MoWS2Te2, free-standing 2D crystal by DFT-PBEsol (remark: doubtful) -> electron affinity 4.9 eV
Sr6CN2S (P4/mmm) by DFT-PBEsol (remark: without LO-TO splitting) -> highest zone-center phonon frequency 454 cm⁻¹
yttrium indium aluminum arsenide YInAl2As4 (P4/mmm) by DFT-r2SCAN -> volume 21 Å³ per atom
GeBi4Te7 (P-3m1) by rev-vdW-DF2 -> density 7.476 g/cm³, mean distance to the nearest neighbour 3.082 Å, lattice constant a 4.389 Å, lattice constant c 23.98 Å, mean distance from the Ge site to its 6 nearest neighbours 3.024 Å [observed: density 7.61 g/cm³ (hexagonal), a = 4.351 Å (trigonal)]
strontium hafnate (SrHfO3) (R3m) by HSE06@PBE -> calculated smallest direct gap 5.913 eV [observed: SrHfO3 (Pnma): band gap 6.1 eV (film, spectroscopic ellipsometry)]
TaSi4C5 (P3m1) by PET-MAD-S 1.6 (machine-learned potential) -> elastic constant C44 107.0 GPa
aluminum gallium copper sulfide AlGaCuS4, free-standing 2D crystal by DFT-r2SCAN -> calculated band gap 0.0 eV
chromium niobium nitride CrNbN2 (R-3m) by DFT (LDA) -> lattice constant a 3.029 Å, lattice constant c 13.89 Å, density 7.808 g/cm³, mean distance to the nearest neighbour 2.069 Å
WO2 (P21/c) by rVV10 -> calculated band gap 0.0 eV
yttrium niobate (YNbO4) (P2/c), Pc before optimization by DFT-PBEsol (remark: doubtful: it includes the strain energy of another functional's geometry) -> energy relative to the P2/c structure -0.01 meV/atom
GaIn2As2Sb (P3m1) by DFT-r2SCAN -> density of states within about 0.2 eV of the Fermi level 0.042 states/eV per atom
SbB3N4 (Pmm2), at 1.5 GPa by rev-vdW-DF2 -> volume 10 Å³ per atom
titanium tungsten niobium silicide TiW2NbSi4 (Pmm2) by DFT-PBEsol -> density of states within about 0.2 eV of the Fermi level 0.471 states/eV per atom
Be2HgS2Se (Imm2) by HSE06@PBE -> calculated band gap 2.1 eV
Be (P63/mmc) by optB86b-vdW (remark: without LO-TO splitting) -> highest zone-center phonon frequency 686 cm⁻¹
indium scandium aluminum nitride In2ScAlN4 (Cm) by DFT-PBE (remark: doubtful) -> hole mass (harmonic mean over directions) 0.487 m_e
titanium tin sulfide TiSnS4 (P3m1) by DFT-PBEsol -> mean electron effective mass 0.75 electron masses
SnCdSSe (R3m) by SevenNet-l3i5 (machine-learned potential) -> elastic constant C44 21.28 GPa, Poisson's ratio (Hill average) 0.341, longitudinal speed of sound in a polycrystal 3.611 km/s, transverse speed of sound in a polycrystal 1.772 km/s, elastic Debye temperature 204.5 K
mercury(II) oxide (HgO) (Imm2) by PBE+D3(BJ) -> calculated band gap 0.3 eV [observed: HgO (montroydite, Pnma): band gap 1.9 eV]
sodium lithium sulfide Na2LiS3 (Amm2), (001) plane strained biaxially by -1% by SevenNet-l3i5 (machine-learned potential) -> volume 21 Å³ per atom
potassium rubidium tin oxide KRbSn2O3 (R-3m), (0001) plane strained biaxially by +1.6% by DFT (LDA) -> volume 21 Å³ per atom
2H-copper indium oxide by GW (G0W0@PBE) -> calculated band gap 1.5 eV
YSc2InN4 (I4/mmm) by optB88-vdW -> lowest optical phonon at the zone centre (negative if imaginary) 94.19 cm⁻¹
TlSbO2 (P4mm), (001) plane strained biaxially by -1.5% by PBE+D3(BJ) -> energy relative to the unstrained cell 4.430 meV/atom, mean in-plane stress, positive in tension -2.449 GPa